## monoclinic La4Se5S (Pm, No. 6)
DD-RSH-CAM results
calculated band gap: 1.73 eV

## monoclinic Ga2S2Te (Cc, No. 9), -3% [100] uniaxial strain
evGW0@PBEsol results
calculated band gap: 2.90 eV

## orthorhombic lead silicide Pb2Si (Imma, No. 74)
DFT-HSE06 results
calculated band gap: 0.00 eV

## YScIn2N4 (R-3m), at 15 GPa
evGW0@r2SCAN results
calculated band gap: 2.97 eV

## Al4AsP3 (Pmm2)
HISS results
calculated band gap: 2.34 eV

## cubic CsAu (caesium auride) (Fm-3m, No. 225)
RS-DDH results
calculated band gap: 3.41 eV
observed: CsAu (Pm-3m): optical gap 2.6 eV (optical absorption)

## Ca3SeC3 (P-6m2), -1% biaxial strain in the (0001) plane
GLLB-SC results
calculated band gap: 2.59 eV

## tetragonal molybdenum carbide Mo4C3 (I4/mmm, No. 139)
r2SCAN+D3(BJ) results
calculated band gap: 0.00 eV

## Na2ScO6Br (R-3)
DD-r2SCANH results
calculated band gap: 4.03 eV

## MgNb2O2F8 (C2/m)
r2SCAN+D3(BJ) results
calculated band gap: 5.06 eV

## rhombohedral bismuth yttrium oxide BiYO3 (R-3, No. 148)
DD-r2SCANH results
calculated band gap: 4.45 eV
observed: BiYO3 (defective fluorite-type cubic, Fm-3m): smallest direct gap 3.6 eV (film, spectroscopic ellipsometry and optical transmission)

## hexagonal Sr3BPO3 (P6_3/mmc, No. 194)
r2SCANh results
calculated band gap: 3.08 eV

## hexagonal Sr2AgGa3 intermetallic (P-6m2, No. 187)
DFT-HSE06 results
calculated band gap: 0.00 eV

## orthorhombic Cs2P2SO5 (Imm2, No. 44), +1% (001) biaxial strain
DFT-HSE06 results
calculated band gap: 5.56 eV

## hexagonal titanium hafnium boride TiHf2B6 (P6/mmm, No. 191), lattice parameters set to ScHf2B6 values
DFT-HSE06 results
calculated band gap: 0.00 eV

## Cs2KAlF6 (Fm-3m), on the lattice of Cs2KSbF6
PBEsol+D3(BJ) results
calculated band gap: 5.34 eV

## monoclinic Sn5GeS2Se2Te2 (Cm, No. 8)
DFT-HSE06 results
calculated band gap: 0.37 eV

## cubic strontium palladium fluoride SrPdF6 (Fm-3m, No. 225), +3% (001) biaxial strain
HSEsol results
calculated band gap: 4.55 eV

## TiTa2Cr (P4/mmm)
HISS+SOC results
calculated band gap: 0.00 eV

## trigonal Sr3YAl8 intermetallic (P3m1, No. 156), lattice parameters set to Ca3YAl8 values
vdW-DF-C09 results
calculated band gap: 0.00 eV

## trigonal Al3PAsSb (P3m1, No. 156)
DFT-r2SCAN results
calculated band gap: 0.80 eV

## monoclinic calcium gold oxide CaAuO2 (C2/m, No. 12)
vdW-DF2 results
calculated band gap: 0.70 eV

## tetragonal RuCu8 intermetallic (I4/mmm, No. 139), P = 12 GPa
DFT-PBEsol results
calculated band gap: 0.00 eV

## tetragonal Pd2CuAl4 intermetallic (P4/mmm, No. 123)
DFT-HSE06 results
calculated band gap: 0.00 eV